DFT results

Within HSE06@PBE, Ga3PAs2 [P3m1, no. 156] (+1.5% shear strain between [0001] and [1-100]) is found to have a computed E_gap of 1.26 eV.

Within HSE06@PBE, ordered Hf0.5Zr0.5Se2 [P-4m2, no. 115] is found to have a computed direct band gap of 1.201 eV.

Within GGA-PBEsol, AlGaO3 [R3c, no. 161] (-0.5% uniaxial strain along [1-100]) is found to have a ΔE vs. the undeformed cell of 0.241 meV atom⁻¹ and an applied uniaxial stress (σ > 0 for tension) of -1.715 GPa.

Within WC, MnAu [Pm-3m, no. 221] (on the lattice of NiMn) is found to have a net magnetization of 1.66 μB per atom.

Within GGA-PBE, Fe [Fm-3m, no. 225] (remark: doubtful) is found to have a cell volume per atom of 10.3 A^3/atom. In the lab, it shows a volume of 11.58 Å³/atom (diffraction).

delta-NbN was studied in GGA-PBEsol, where its density of states within about 0.2 eV of the Fermi energy equals 0.439 states/eV per atom, its mean carrier speed at the Fermi energy equals 8.940 10⁵ m/s, its Voigt–Reuss–Hill shear modulus equals 136.2 GPa, its VRH-averaged elastic modulus E equals 358.7 GPa, its C11 equals 697.4 GPa and its C12 equals 141.4 GPa. In the lab, it shows a shear modulus of 165 GPa (Voigt average of elastic constants measured by neutron scattering), a Young's modulus of 400 GPa (sound velocity), a C11 of 608 GPa (295 K, neutron scattering) and a C12 of 134 GPa (295 K, neutron scattering).

Within vdW-DF-cx, ordered Sc0.5Ga0.5N [R-3m, no. 166] is found to have a computed E_gap of 1.44 eV.

Within PBE+D3(BJ), BiSbSeTe2 [C2/m, no. 12] is found to have a cell length a of 19.76 angstrom, a unit-cell edge length b of 4.241 angstrom, a cell parameter along the c axis of 7.355 angstrom, a mass per unit volume of 7.220 g cm⁻³, a mean distance to the closest neighbouring atom of 2.995 angstrom and an interaxial angle β in the conventional cell of 97.11 °.